First-principles data

* Co4PtMn3 (R3m, no. 160): LDA (remark: doubtful) DOS near EF (about ±0.2 eV) 1.484 states/eV per atom, spin polarisation of the electronic states near the Fermi level -17.15 %, largest local spin magnetic moment μ_spin 1.517 μB
* HfTe2 (P63mc): LDA mean atomic volume 28.1 Å3/atom
* GdCN2F (Cmcm, no. 63), on the lattice of LaCN2F: M05-2X largest local spin magnetic moment μ_spin 6.995 μB
* Sc3TiN4 (P2/c, no. 13), on the lattice of Sc3CrN4: PBEsol+DMFT max. long-lived d moment (PM state) 0.063 μB, maximum instantaneous local moment of a d shell 1.345 μB, quasiparticle mass renormalisation 1.071
* Ca2MnO3 (Immm, no. 71), +1.2% uniaxial strain along [010]: r2SCAN mean atomic volume 12.9 Å3/atom
* Co2AlSn2 (P-3m1, no. 164), +2% biaxial strain in the (10-10) plane: HSE06 DOS near EF (about ±0.2 eV) 0.248 states/eV per atom, energy relative to the unstrained structure 9.811 meV/atom, average in-plane normal stress (+ tensile, − compressive) 4.894 GPa
* W4PdGaS8 (F-43m, no. 216): PET-OMat-S (machine-learned potential) ΔEf -0.48 eV/atom
* UAgP2 (I4/mmm, no. 139): r2SCAN magnetic moment 0.50 μ_B/atom
* NaUF6 (R-3, no. 148): SevenNet-0 (machine-learned potential) (remark: doubtful: the cell is unstable against strain in DFT) single-crystal elastic constant C11 15.83 GPa, single-crystal elastic constant C12 37.65 GPa, single-crystal elastic constant C13 10.51 GPa, single-crystal elastic constant C33 5.57 GPa, single-crystal elastic constant C44 4.62 GPa
* Fe2Co2Ni5Au3 (Cm): PBEsol lattice parameter a 7.240 Å, b-axis length 7.460 Å, c-axis length 5.748 Å, density 12.55 g/cc, nearest-neighbor distance averaged over all atoms 2.480 Å, β (conventional cell) 108.3 degrees
* Ti3Ag (Pm-3m, no. 221): PBEsol mean atomic volume 16.4 Å3/atom [lab value: Ti3Ag (P4/mmm): volume 17.31 Å³/atom (diffraction)]
* LaCuF6 (R-3m, no. 166): SevenNet-l3i5+D3(BJ) (machine-learned potential) bulk modulus B 102 GPa
* HfTiAg10 (I4/mmm), -1% uniaxial strain along [001]: HSE06 mean atomic volume 17.9 Å3/atom
* Ti3Co3NiPtAl2 (Cm), -1.2% uniaxial strain along [010]: PBEsol DOS near EF (about ±0.2 eV) 0.719 states/eV per atom, spin polarisation of the electronic states near the Fermi level 7.42 %, largest local spin magnetic moment μ_spin 0.703 μB, energy relative to the unstrained structure 1.173 meV/atom, stress along the uniaxial loading direction (positive for tension) -2.193 GPa
* HfSiO4 (hafnium silicate) (F-43m, no. 216), +2.4% uniaxial strain along [110]: evGW0@r²SCAN calculated band-gap energy 7.39 eV [lab value: unstrained HfSiO4 (amorphous): band gap 6.0 eV]
* Ni2ZnSn4 (R-3m, no. 166): AM05 DOS near EF (about ±0.2 eV) 0.385 states/eV per atom